Simulation summary

Sc5Ag4Tl in P4/mmm / PBEsol (remark: doubtful: the average over energy may be far from the value at the Fermi level itself, and can even change the other way) / density of states within about 0.2 eV of the Fermi energy 0.896 states/eV per atom
AgInTi6 in Pm-3, No. 200, at 1.5 GPa / HISS / density of states within about 0.2 eV of the Fermi energy 0.270 states/eV per atom
Ir3Rh5 in P4/mmm, No. 123 / PBEsol+SOC / density of states within about 0.2 eV of the Fermi energy 1.146 states/eV per atom
Sc4Sb3Se in Cmmm / PBEsol / density of states within about 0.2 eV of the Fermi energy 0.320 states/eV per atom
InNi2Ta in P4/mmm, No. 123 / mBEEF / density of states within about 0.2 eV of the Fermi energy 0.551 states/eV per atom / average Fermi velocity 3.978 10⁵ m/s
Mn2AlB2 MAB phase in Cmmm, +1% uniaxial strain along [001] / r2SCAN / density of states within about 0.2 eV of the Fermi energy 0.339 states/eV per atom / near-EF spin polarization 73.29 % / largest local spin magnetic moment μ_spin 0.542 μB / E(ε) − E(0) 1.361 meV atom⁻¹ / uniaxial stress (tension positive) 4.527 GPa [measured: unstrained Mn2AlB2 (Cmmm): ordered moment 0.71 μB (for Mn, at 1.6 K, by neutron diffraction)]
AlNi2PtSc4 in R-3m, No. 166, -1% biaxial strain in the (0001) plane / HSE12s / density of states within about 0.2 eV of the Fermi energy 0.495 states/eV per atom / E(ε) − E(0) 2.109 meV atom⁻¹ / average in-plane stress (σxx + σyy)/2 (tensile > 0) -1.940 GPa
Ba2Mo2NO5 in P4/mmm, No. 123 / PBEsol / density of states within about 0.2 eV of the Fermi energy 0.247 states/eV per atom / G_Hill 113.5 GPa / E_VRH 285.8 GPa / elastic constant C11 369.6 GPa / elastic constant C12 123.2 GPa / elastic constant C13 107.0 GPa
Al2Au2Mg2Sr in R-3m, No. 166 / r2SCAN / density of states within about 0.2 eV of the Fermi energy 0.505 states/eV per atom
CrPt4Ni3 in I4/mmm / LDA / density of states within about 0.2 eV of the Fermi energy 1.507 states/eV per atom / near-EF spin polarization 5.91 % / G_Hill 117.3 GPa / E_VRH 308.1 GPa / elastic constant C11 398.6 GPa / elastic constant C12 238.7 GPa
Co2Ni3 in Cmmm, No. 65, on the lattice of Rh3Co2 / PBEsol / density of states within about 0.2 eV of the Fermi energy 1.446 states/eV per atom / near-EF spin polarization -76.04 % / G_Hill 37.36 GPa / E_VRH 98.26 GPa / largest local spin magnetic moment μ_spin 1.861 μB / isotropic Poisson ratio (VRH) 0.315 [measured: Co0.4Ni0.6 (alloy, Fm-3m): Young's modulus 199.07 GPa (film, electrodeposited)]
AuPd4 in I4/mmm, No. 139 / r2SCAN / density of states within about 0.2 eV of the Fermi energy 1.618 states/eV per atom / G_Hill 39.78 GPa / E_VRH 111.1 GPa / elastic constant C11 256.5 GPa / elastic constant C12 117.8 GPa / elastic constant C13 163.2 GPa